Computed values

Crystal, Space group, Case, measured, Functional, Calculated band gap [eV]
orthorhombic PdSiSe, "Pca21, orthorhombic", -, -, G0W0 with spin-orbit coupling, 0.63
Li3VSe4, I-42m, -, -, HSE06, 2.12
monoclinic Ag8BaS5, "P21/m, monoclinic", -, -, HSE06, 1.32
La3WO6Cl3, P63/m, -, "optical gap = 3.84 eV (powder, diffuse reflectance)", HSE06, 4.54
orthorhombic HfCdBaTe4, "Ama2, orthorhombic", start: r²SCAN, -, GW (G0W0 from r2SCAN), 3.12
orthorhombic Pd2YSi, "Pnma, orthorhombic", -, -, PBEsol, 0.00
rhombohedral HfHgN2, "R-3m, rhombohedral", -, -, HSE06, 1.47
Rb2PdH4, P42/mnm, -, -, r2SCAN, 3.31